DFT results

Task: estimate the DFT-HSE06 result for Y2S3 (C2/m) (on the lattice of Sc2S3).
Answer: theoretical band gap 1.78 eV
In the lab, unstrained Y2S3 (monoclinic, P21/m) shows a band gap of 2.58 eV.

Task: estimate the HISS result for V3B4 (Immm) (-2% uniaxial strain along [100]).
Answer: theoretical band gap 0.00 eV

Q: What does DFT-HSE06 give for La₂CuAsS₅ (Ima2, no. 46)?
A: The theoretical band gap is 2.36 eV.

Q: What does PBEsol+SOC give for SrSnO3 (R-3c)?
A: The theoretical band gap is 1.92 eV.
When SrSnO3 (orthorhombic perovskite, Pnma) is measured, the band gap is 4.27 eV (indirect).

Task: estimate the HISS result for Rb2SnCl2Br4 (C2/m).
Answer: theoretical band gap 3.18 eV

Task: estimate the r2SCAN+SOC result for Lu3NbN4 (Cmmm).
Answer: theoretical band gap 0.00 eV

Task: estimate the DD-r2SCANH result for Ba₂H₃Br (P3̄m1, no. 164).
Answer: theoretical band gap 4.06 eV

Task: estimate the N12-SX result for ordered Mg₀.₅Cd₀.₅S (I4₁/amd, no. 141).
Answer: theoretical band gap 1.71 eV

Q: What does AM05 give for BaMn₂Sb₂O (P4/mmm, no. 123) (in the BaMn₂As₂O lattice)?
A: The theoretical band gap is 0.00 eV.

Q: What does CAM-B3LYP give for MgTe (Fm-3m)?
A: The theoretical band gap is 3.41 eV.
In experiments on MgTe (zincblende, F-43m), the band gap is 3.4 eV (direct, low temperature).

Task: estimate the HSE03 result for HfPdCuIn (F4̄3m, no. 216) ((110) plane strained biaxially by +4.5%, remaining dimensions unchanged).
Answer: theoretical band gap 0.00 eV

Task: estimate the DFT-r2SCAN result for Hf₂CrIn (Cmmm, no. 65).
Answer: theoretical band gap 0.00 eV

Q: What does HSE06@PBE give for KNa₂Sb (Fm3̄m, no. 225) (+0.8% biaxial strain parallel to (001))?
A: The theoretical band gap is 1.39 eV.
When KNa2Sb (cubic, Fm-3m) is measured, the band gap is 1.0 eV (p-type photocathode).

Task: estimate the DFT-HSE06 result for TaW₂Ru (C2/m, no. 12).
Answer: theoretical band gap 0.00 eV

Q: What does DFT-HSE06 give for Mg3SeS2 (Cmcm)?
A: The theoretical band gap is 4.04 eV.

Q: What does r2SCAN+D3(BJ) give for MgAgGaSe₃ (Cm, no. 8)?
A: The theoretical band gap is 0.70 eV.

Q: What does DFT-PBEsol give for titanium(IV) oxide (TiO₂) (Pca2₁, no. 29) (in the HfO₂ lattice)?
A: The theoretical band gap is 1.95 eV.
Experimentally, unstrained TiO2 (phase not stated) has a band gap of 3.0 eV (298 K).

Q: What does PBEsol+DMFT give for HfRh₂Ga (Immm, no. 71)?
A: The theoretical band gap is 0.00 eV.

Q: What does r2SCAN+D3(BJ)-ATM give for LiCuGa₂Se₂S₂ (C2, no. 5)?
A: The theoretical band gap is 1.30 eV.

Q: What does r2SCANh give for lithium caesium sulphate (CsLiSO₄) (F4̄3m, no. 216) (in the CsLiSeO₄ lattice)?
A: The theoretical band gap is 6.44 eV.

Q: What does B3LYP give for defect chalcopyrite manganese selenogallate?
A: The theoretical band gap is 2.53 eV.
Experimentally, it has a band gap of 2.67 eV (defective chalcopyrite, single crystal, 0 K, temperature-dependent optical absorption).

Q: What does DFT-HSE06 give for Ta₂ZrCN₂ (Pm, no. 6)?
A: The theoretical band gap is 0.00 eV.

Q: What does DFT-HSE06 give for ordered CaGe₀.₅Si₀.₅N₂ (I4̄, no. 82)?
A: The theoretical band gap is 5.07 eV.

Q: What does DFT-HSE06 give for rock-salt strontium monoxide?
A: The theoretical band gap is 4.77 eV.
In the lab, it shows a band gap of 5.77 eV.